DFT results

Crystal & observed & Method & Volume [Å^3/atom] \\
\hline
rock salt lead selenide & volume 28.67 Å³/atom (298 K, diffraction) & SCAN & 29 \\